DFT results

We ran PET-OMat-S (machine-learned potential) on antifluorite Mg2Sn (space group Fm-3m) (at 4.5 GPa) and found that its atomic volume is 24.0 Å³/atom. Experiment gives Mg2Sn (Fm-3m) at ambient pressure a volume of 25.80 Å³/atom (diffraction).